Q: What does rVV10 give for Ti₂MnSe₆ [C2/m]?
A: The cell volume per atom is 22 Å^3/atom.

Q: What does PET-MAD-S 1.6 (machine-learned potential) give for BaSrAg₆In [P3m1]?
A: The cell volume per atom is 24 Å^3/atom.

Q: What does PBEsol give for Ba₄Mo₂S₇O [C2/m]?
A: The cell volume per atom is 23 Å^3/atom.

Task: estimate the r2SCAN result for AgCu₂I₄ [C2].
Answer: cell volume per atom 32 Å^3/atom

Q: What does PBEsol give for BaCaPt2Ga2 [P-3m1]?
A: The cell volume per atom is 23 Å^3/atom.

Q: What does MACE-MPA-0+D3(BJ) (machine-learned potential) give for SnGe2SiTe4S4 [P2]?
A: The cell volume per atom is 28 Å^3/atom.

Q: What does EAM (force field) give for Ag₇Au₂Cu₆ [R3]?
A: The cell volume per atom is 17 Å^3/atom.

Q: What does PBEsol give for ordered In₂Al₂.₅Ga₀.₅As₄Bi [C2]?
A: The cell volume per atom is 27 Å^3/atom.

Q: What does PET-OMat-S (machine-learned potential) give for AuIn₃ [Pmmn] (remark: doubtful: it relaxed to a cell whose proportions differ from the given one's by over 8%)?
A: The cell volume per atom is 25 Å^3/atom.

Q: What does r2SCAN give for ZrMnGe [I4/mmm]?
A: The cell volume per atom is 18 Å^3/atom.

Task: estimate the r2SCAN result for Ba₂TeH₂ [I4/mmm].
Answer: cell volume per atom 27 Å^3/atom

Task: estimate the r2SCAN result for AlB2-type BaGa2 [P6/mmm].
Answer: cell volume per atom 29 Å^3/atom

Q: What does r2SCAN+rVV10 give for CaAg4Zn2 [I4/mmm]?
A: The cell volume per atom is 18 Å^3/atom.

Task: estimate the rev-vdW-DF2 result for NbPt₂Se₂STe₃ [Cm].
Answer: cell volume per atom 24 Å^3/atom

Q: What does r2SCAN+rVV10 give for NaMg₂AlS₄ [I-42m]?
A: The cell volume per atom is 22 Å^3/atom.

Task: estimate the PET-MAD-S 1.6 (machine-learned potential) result for Ge4Sn3Si3C6 [Cm].
Answer: cell volume per atom 15 Å^3/atom

Task: estimate the PBEsol result for ordered RbNa₀.₅Li₀.₅Te [P-4m2].
Answer: cell volume per atom 34 Å^3/atom

Task: estimate the r2SCAN+D3(BJ) result for YBiO₄ [C2/c].
Answer: cell volume per atom 13 Å^3/atom

Measurements on YbNi2Sn (Fm-3m) find a volume of 16.04 Å³/atom (diffraction).
Task: estimate the HSE06 result for YbNi₂Sn [Pm-3m].
Answer: cell volume per atom 18 Å^3/atom

Task: estimate the PBEsol result for YPtAg2 [I4/mmm].
Answer: cell volume per atom 18 Å^3/atom

Task: estimate the r2SCAN result for Cs₂Ga₂AsPO [Cm].
Answer: cell volume per atom 26 Å^3/atom

Task: estimate the rVV10 result for Cu₂SnCl₆ [R-3].
Answer: cell volume per atom 23 Å^3/atom

Q: What does r2SCAN+rVV10 give for PdGeS₂Te [C2/m]?
A: The cell volume per atom is 24 Å^3/atom.

Q: What does PBEsol give for In2Ga3AlP4Sb2 [Cm]?
A: The cell volume per atom is 25 Å^3/atom.

Task: estimate the PET-MAD-S 1.6+D3(BJ) (machine-learned potential) result for Po6Bi4As2Se3 [C2/m].
Answer: cell volume per atom 32 Å^3/atom

Q: What does PET-OMAD-S (machine-learned potential) give for Zr2Pt12CuAg [I4/mmm]?
A: The cell volume per atom is 15 Å^3/atom.

Task: estimate the r2SCAN-L result for Al₂SnSe [I-42d].
Answer: cell volume per atom 27 Å^3/atom

Task: estimate the PET-OMat-S (machine-learned potential) result for NaSmSe₂ [R-3m].
Answer: cell volume per atom 27 Å^3/atom

Q: What does PBEsol give for Sr₂MgBi₂ [Cmc2₁]?
A: The cell volume per atom is 35 Å^3/atom.

Q: What does PBEsol give for BaSr3Mg2Si4O14 [Cm]?
A: The cell volume per atom is 14 Å^3/atom.

Q: What does r2SCAN+D3(BJ) give for VTe₄ [P4/nbm]?
A: The cell volume per atom is 28 Å^3/atom.

Task: estimate the r2SCAN result for MgPtIn [I4mm].
Answer: cell volume per atom 18 Å^3/atom